DFT results

Q: What does DFT-r2SCAN give for Cd4SeTe3 (P3m1) (+1% (0001) biaxial strain)?
A: The me* is 0.10 m_e.

Task: estimate the MS2 result for cubic indium phosphide (F-43m).
Answer: cell volume per atom 26 Å³ per atom
When it is measured, the volume is 25.27 Å³/atom (diffraction).

Q: What does Tersoff (force field) give for SiGe (P63mc) (-4.5% (11-20) biaxial strain)?
A: The E_strained − E_unstrained is 53.07 meV per atom and the average in-plane normal stress (+ tensile, − compressive) is -9.299 GPa.

Task: estimate the MACE-MPA-0 (machine-learned potential) result for Ta3Nb3Ga2 (Pmm2).
Answer: cell volume per atom 17 Å³ per atom

Q: What does DFT-PBEsol give for InAlN2 (Pmn21)?
A: The computed energy band gap is 1.0 eV.
When Al0.5In0.5N (alloy, wurtzite, P63mc) is measured, the optical gap is 2.56 eV (film, sputtered on sapphire, degenerate n-type 10^20-10^21 cm-3, Burstein-Moss shifted).

Task: estimate the MACE-MPA-0 (machine-learned potential) result for Mg3Sn2O7 (Cmc21).
Answer: heat of formation -2.3 eV atom⁻¹

Task: estimate the DFT-PBEsol result for vanadium monohydride (Fm-3m) (using the CoH cell parameters).
Answer: computed energy band gap 0.0 eV

Task: estimate the PET-MAD-S 1.6 (machine-learned potential) result for In3PAs2 (C2221).
Answer: energy relative to the I-4m2 ordering -2.238 meV per atom